We ran r²SCAN on ScGa6 (space group P4/nbm) and found that its volume per atom is 18 Å3/atom.

When SrYScHf2N5 (space group R3m, no. 160) is calculated with r²SCAN, the volume per atom is 13 Å3/atom.

When ordered KMgAs0.5P0.5 (space group P4mm, no. 99) is calculated with HSE06, the volume per atom is 26 Å3/atom.

We ran HSE06+D3 on InPSe2S2 (space group C2, no. 5) and found that its volume per atom is 25 Å3/atom.

When Pb2O3 (space group P21/c) is calculated with r²SCAN, the volume per atom is 18 Å3/atom. Experimentally, Pb2O3 (P21/c) has a volume of 15.28 Å³/atom (diffraction).

We ran r²SCAN on CaAl2ThO6 (space group Pmc21, no. 26) and found that its volume per atom is 11 Å3/atom.

When Zr5Sb4 (space group P63/mcm, no. 193) is calculated with PBEsol, the volume per atom is 22 Å3/atom.

When Cu4Al3Te7 (space group Imm2) is calculated with r²SCAN, the volume per atom is 27 Å3/atom.

When Ti13Si3B20 (space group P-6m2, no. 187) is calculated with r²SCAN, the volume per atom is 10 Å3/atom.

When ordered Mg0.5Zn0.5O (space group P2/m, no. 10) is calculated with r²SCAN, the volume per atom is 10 Å3/atom.

We ran r2SCAN+D4 on SbO2(OH)·H2O (space group Pc, no. 7) and found that its volume per atom is 9 Å3/atom.

We ran r²SCAN on TbPt2Sn (space group P63/mmc, no. 194) and found that its volume per atom is 20 Å3/atom.

We ran r²SCAN on Mo36N19 (space group Cm) and found that its volume per atom is 12 Å3/atom.

When ordered Ba0.75Sr2.25BiIBr2 (space group C2, no. 5) is calculated with HSE06, the volume per atom is 43 Å3/atom.

When AgHfF7 (space group P21) is calculated with r2SCAN+rVV10, the volume per atom is 13 Å3/atom.

When Hf6N (space group R-3, no. 148) is calculated with r²SCAN, the volume per atom is 20 Å3/atom.

When Ag2CdSnSe2S2 (space group Pm, no. 6) is calculated with r2SCAN+rVV10, the volume per atom is 23 Å3/atom.

When Cu3Be2B3Te8 (space group Pc, no. 7) is calculated with r2SCAN+rVV10, the volume per atom is 22 Å3/atom.

When Na3YI2Br4 (space group P21/c) is calculated with r²SCAN, the volume per atom is 32 Å3/atom.

When Sc3B5O12 (space group Pmna, no. 53) is calculated with r²SCAN, the volume per atom is 8 Å3/atom.

When Gd7Cu16TaO32 (space group C2, no. 5) is calculated with HSE06, the volume per atom is 11 Å3/atom.

When Pd4Bi (space group R-3m, no. 166) is calculated with r²SCAN, the volume per atom is 17 Å3/atom.

When Cs3Hf6Zr4C5O10 (space group Cmcm, no. 63) is calculated with r²SCAN, the volume per atom is 16 Å3/atom.

When Re5C2N2 (space group P63mc) (no spin) is calculated with r²SCAN, the volume per atom is 11 Å3/atom.